DFT results

According to r2SCAN meta-GGA, GeSi$_{2}$N$_{4}$ [#122] has a lowest optical-branch frequency at the BZ center (negative for an imaginary mode) of 211.9 cm^-1, an average high-frequency dielectric constant of 4.676, a direction-averaged n(0) of 2.163 and a n$_{e}$ − n$_{o}$ of 0.002.
According to DFT (PBEsol), a sheet of GaInSSe (biaxial in-plane strain ε = +0.75%) has a lowest optical-branch frequency at the BZ center (negative for an imaginary mode) of 50.22 cm^-1.
At the DFT-LDA level, digallium trisulfide [#167] shows a lowest optical-branch frequency at the BZ center (negative for an imaginary mode) of 77.37 cm^-1.
According to GFN1-xTB (tight binding), Al$_{4}$PAs$_{3}$ [#25] has a lowest optical-branch frequency at the BZ center (negative for an imaginary mode) of 58.62 cm^-1.
At the DFT (PBEsol) level, Mg4SSeTe2 [P-42m] (+0.5% biaxial strain in the (001) plane) shows a lowest optical-branch frequency at the BZ center (negative for an imaginary mode) of 55.64 cm^-1, an average high-frequency dielectric constant of 5.143 and a direction-averaged n(0) of 2.268.
According to DFT (PBEsol), AlGaN$_{2}$ [#26] (-2% uniaxial deformation along [010]) has a lowest optical-branch frequency at the BZ center (negative for an imaginary mode) of 142.5 cm^-1, an average high-frequency dielectric constant of 5.148 and a direction-averaged n(0) of 2.269. When Al0.5Ga0.5N (alloy, P63mc) is measured, the electronic permittivity is 4.4 (film, in the basal plane, infrared ellipsometry).
At the Tersoff (force field) level, SiGe [#25] ((001)-plane biaxial strain: +3%) shows a lowest optical-branch frequency at the BZ center (negative for an imaginary mode) of 88.87 cm^-1.
According to PET-OMat-S (machine-learned potential), Co$_{2}$LaCeSi$_{2}$ [#99] has a lowest optical-branch frequency at the BZ center (negative for an imaginary mode) of 103.9 cm^-1.
At the DFT (PBEsol) level, ZrSnO$_{3}$ [#160] ((0001) biaxial strain, ε$_{∥}$ = +1%, ε$_{⊥}$ = 0) shows a lowest optical-branch frequency at the BZ center (negative for an imaginary mode) of 134.2 cm^-1, an average high-frequency dielectric constant of 5.933, a direction-averaged n(0) of 2.436 and a n$_{e}$ − n$_{o}$ of -0.110.
According to MACE-MPA-0+D3(BJ) (machine-learned potential), Sn$_{2}$ZnMgO$_{6}$ [#8] has a lowest optical-branch frequency at the BZ center (negative for an imaginary mode) of 93.14 cm^-1.
According to PET-MAD-S 1.6 (machine-learned potential), half-Heusler zirconium nickel stannide ((001) biaxial strain, ε$_{∥}$ = +2%, ε$_{⊥}$ = 0) has a lowest optical-branch frequency at the BZ center (negative for an imaginary mode) of 178.0 cm^-1.
According to non-SCC DFTB (tight binding), alpha-quartz silicon(IV) oxide ((0001)-plane biaxial strain: +2.25%) has a lowest optical-branch frequency at the BZ center (negative for an imaginary mode) of 94.60 cm^-1.